{"formula": "BaSnO2", "case": "2D sheet", "xc": "HSE06 hybrid DFT", "remark": "doubtful", "IP [eV]": 4.7}
{"formula": "Nb2CN", "sg": "R-3m", "case": "-1.5% biaxial strain in the (10-10) plane", "xc": "DFT (PBEsol)", "unit-cell parameter a [Å]": 3.142, "lattice parameter c [Å]": 15.10, "ρ [g/cm³]": 8.281, "average nearest-neighbor distance [Å]": 2.170, "shortest N nearest-neighbour distance [Å]": 2.239, "maximum distance from N to its first-shell neighbors [Å]": 2.260}
{"formula": "K2Sb2Co2O7", "sg": "C2/m", "xc": "r2SCAN meta-GGA", "max. atomic spin moment m_s [Bohr magnetons]": 2.880}
{"formula": "rhombohedral YSc2Al2N5", "sg": "R3m", "xc": "DFT (PBE)", "remark": "doubtful: the gap is so narrow that the bands may be inverted", "conduction-band effective mass [m₀]": 0.29}
{"formula": "hexagonal ruthenium diselenide", "sg": "P6_3/mmc", "xc": "HSE06 hybrid DFT", "calculated bandgap energy [eV]": 0.0, "experimental value": "RuSe2 (Pa-3): band gap = 0.76 eV (single crystal, optical absorption)"}
{"formula": "rhombohedral ordered GaP0.5As0.5", "sg": "R3m", "xc": "GFN1-xTB (tight binding)", "Hill shear modulus [GPa]": 33.58, "Young's modulus (Voigt–Reuss–Hill average) [GPa]": 85.49, "single-crystal elastic constant C11 [GPa]": 112.7, "single-crystal elastic constant C12 [GPa]": 41.72, "single-crystal elastic constant C13 [GPa]": 33.48, "single-crystal elastic constant C33 [GPa]": 122.1}
{"formula": "tetragonal Sc2PBr", "sg": "P4/mmm", "case": "4 GPa", "xc": "PET-MAD-S 1.6 (machine-learned potential)", "cell volume per atom [Å3/atom]": 18}
{"formula": "cubic VAg3", "sg": "Pm-3m", "xc": "LAK", "calculated bandgap energy [eV]": 0.0}
{"formula": "monoclinic ordered Sc0.75Al0.25N", "sg": "Pm", "xc": "HSE03", "calculated minimum direct band gap [eV]": 2.592}
{"formula": "trigonal Lu2Ge2O5", "sg": "P-3m1", "xc": "PET-MAD-S 1.6 (machine-learned potential)", "cell volume per atom [Å3/atom]": 16}
{"formula": "rhombohedral In2GaAlP4", "sg": "R3m", "xc": "DFT (PBE)", "formation energy per atom [eV per atom]": -0.3}
{"formula": "trigonal ordered ZrS1.5Se0.5", "sg": "P3m1", "xc": "HSE06@PBE", "calculated minimum direct band gap [eV]": 2.101}
{"formula": "PbTiN2", "sg": "P4/nmm", "xc": "r2SCAN meta-GGA", "remark": "doubtful", "conduction-band effective mass [m₀]": 0.34}
{"formula": "CdCl2", "sg": "R-3m", "case": "+1.5% biaxial strain in the (0001) plane", "xc": "r2SCAN+D3(BJ)", "relative change in the (0001) interplanar spacing [%]": -1.530}
{"formula": "monoclinic PtNiGeSi", "sg": "Pm", "xc": "r2SCAN+rVV10", "remark": "doubtful: it includes the strain energy of another functional's geometry", "formation energy per atom [eV per atom]": -0.5}
{"formula": "tetragonal Ca2TiSnO6", "sg": "P4/mmm", "xc": "rigid-ion Morse (force field)", "remark": "without LO-TO splitting", "highest Γ-point phonon frequency [cm^-1]": 836}
{"formula": "ZnIn2S4", "sg": "Ama2", "xc": "DFT (PBEsol)", "reciprocal of the direction-averaged inverse hole effective mass [m₀]": 0.527, "ΔE relative to the I-4 configuration [meV atom⁻¹]": 13.44}
{"formula": "L12 Pd3Fe", "xc": "DFT (PBEsol)", "cell volume per atom [Å3/atom]": 14}
{"formula": "hexagonal bismuth arsenide", "sg": "P6_3/mmc", "xc": "DFT (PBEsol)", "remark": "doubtful", "density of electronic states g(E) within roughly 0.2 eV on either side of the Fermi level [states/eV per atom]": 0.349}
{"formula": "monoclinic Ga5AlP6", "sg": "Cm", "case": "+2% isotropic strain within the (001) plane", "xc": "DFT (PBE)", "reciprocal of the direction-averaged inverse hole effective mass [m₀]": 0.235}
{"formula": "rhombohedral ordered Cd0.8Hg0.2Te", "sg": "R3m", "xc": "PET-MAD-S 1.6 (machine-learned potential)", "B_0 [GPa]": 37}
{"formula": "orthorhombic LaScO3", "sg": "Pnma", "case": "+3% uniaxial strain along [100]", "xc": "DFT (PBEsol)", "strain energy [meV atom⁻¹]": 6.684, "σ (uniaxial, tension positive) [GPa]": 5.506}
{"formula": "triclinic SnGeSi2O8", "sg": "P1", "xc": "DFT (PBE)", "remark": "doubtful", "reciprocal of the direction-averaged inverse hole effective mass [m₀]": 3.284}
{"formula": "hexagonal manganese(II) telluride", "sg": "P6_3/mmc", "case": "under biaxial strain of +2% in the (0001) plane, other dimensions fixed", "xc": "r2SCAN meta-GGA", "max. atomic spin moment m_s [Bohr magnetons]": 4.164, "experimental value": "MnTe (P63/mmc): ordered moment = 4.62 μB (for Mn, at 2 K, by neutron diffraction, on a single crystal)"}
{"formula": "monoclinic ordered Cd0.25Mg0.75O", "sg": "Cm", "xc": "PBE0@PBE", "calculated bandgap energy [eV]": 4.0}
{"formula": "monoclinic RuCoNi2Si8", "sg": "P2/m", "case": "-1% isotropic strain within the (001) plane", "xc": "r2SCAN meta-GGA", "cell volume per atom [Å3/atom]": 13}
{"formula": "WMo2S4TeSe", "case": "2D sheet, -3% in-plane biaxial strain", "xc": "PET-OMAD-S (machine-learned potential)", "strain energy [meV atom⁻¹]": 26.20, "average in-plane stress σ_2D (+ tensile, − compressive) [N/m]": -4.996}
{"formula": "hexagonal Mn3Ge", "sg": "P6_3/mmc", "case": "+3.6% isotropic strain within the (10-10) plane", "xc": "DFT (PBE)", "density of electronic states g(E) within roughly 0.2 eV on either side of the Fermi level [states/eV per atom]": 0.809, "spin polarization ratio near the Fermi energy [%]": 7.45, "max. atomic spin moment m_s [Bohr magnetons]": 1.837, "strain energy [meV atom⁻¹]": 21.05, "direction-averaged in-plane stress σ_ip (positive for tension) [GPa]": 8.780, "experimental value": "unstrained Mn3Ge (hexagonal, P63/mmc): ordered moment = 2 μB (for Mn, neutron diffraction)"}
{"formula": "NiCu2Ag", "sg": "P4/mmm", "xc": "DFT (PBE)", "remark": "doubtful", "density of electronic states g(E) within roughly 0.2 eV on either side of the Fermi level [states/eV per atom]": 0.527, "mean magnitude of the group velocity on the Fermi surface [10⁵ m/s]": 4.908}
{"formula": "Sr3TiRuO7", "sg": "I4mm", "case": "-4.5% biaxial strain in the (110) plane", "xc": "r2SCAN+rVV10", "remark": "doubtful", "max. atomic spin moment m_s [Bohr magnetons]": 1.403}
{"formula": "TaNb2N3", "sg": "Amm2", "xc": "LAK", "calculated bandgap energy [eV]": 0.0}
{"formula": "trigonal Ga4TeSe2S", "sg": "P3m1", "case": "+1% strain along [11-20], no Poisson relaxation", "xc": "PBE0@PBE", "calculated bandgap energy [eV]": 1.6}